DFT results

| Compound | Symmetry | Case | Functional | Remark | Result | experiment |
|---|---|---|---|---|---|---|
| indium phosphide (InP) | P4₂/mnm, no. 136 | - | mBJ | - | effective mass of electrons 0.13 m₀ | InP (F-43m): electron mass = 0.079 m_e |
| Ta2NbW3 | R-3m | - | DFT-PBEsol | - | formation energy from the elements 0.1 eV/atom | - |
| Si2Ge2N4SO | Cm | 1 + 1 superlattice | GW (G0W0 from HSE06) | - | calculated E_gap 5.9 eV | - |
| WV2Re2Al | Imm2 | 1 + 1 superlattice | HISS+SOC | - | calculated E_gap 0.0 eV | - |
| CuHg₂BS₄ | I4̄, no. 82 | - | DFT-r2SCAN | - | optical transition energy (median) 3.836 eV | - |
| YSi₃ | Cmcm, no. 63 | - | N12 | - | volume 17 Å³ per atom | - |
| Cs₂PdBiSb | Amm2, no. 38 | 1 + 1 superlattice | SG4 | doubtful | harmonic mean of the directional hole effective masses 1.028 m₀ | - |
| AgAuIn₄ | P6̄m2, no. 187 | 1 + 1 superlattice | r2SCAN+SOC | - | mean density of states in a window of roughly ±0.4 eV centred on E_F 0.342 states/eV per atom | - |
| LaZrCo₂SiGe | P2/c, no. 13 | 2 + 2 superlattice | DFT-PBEsol | - | formation energy from the elements -0.7 eV/atom | - |
| BaSrAu₂P₂ | Pmm2, no. 25 | 2 + 2 superlattice | DFT-r2SCAN | - | calculated density 7.666 g/cc; mean nearest-neighbour (NN) spacing 2.731 angstrom; lattice parameter along the a axis 4.419 angstrom; lattice parameter b 4.422 angstrom; c-axis length 15.10 angstrom; average distance from Sr to its 12 nearest neighbors 3.348 angstrom | - |
| Ti₂Co₂Ni₂GaAl | P4̄m2, no. 115 | - | DFT-PBEsol | - | formation energy from the elements -0.6 eV/atom | - |
| B4SbAsP2 | Pm | 1 + 1 superlattice | GFN1-xTB (tight binding) | - | speed of sound (longitudinal, polycrystalline) 8.023 km s⁻¹; v_t (polycrystal) 4.986 km s⁻¹; elastic Debye temperature θ_D 690.5 K | - |
| AuInGeSe₄ | I4̄, no. 82 | - | DFT (LDA) | - | calculated E_gap 0.3 eV | - |
| NbIr3 | Pm-3m | - | vdW-DF-cx | - | formation energy from the elements -0.6 eV/atom | - |
| Ni₂Pd₂Si | Cmmm, no. 65 | 1 + 1 superlattice | WC | - | calculated E_gap 0.0 eV | - |
| NbMoS4 | R-3m | 2 + 2 superlattice | r2SCAN-L | doubtful: it includes the strain energy of another functional's geometry | formation energy from the elements -0.9 eV/atom | - |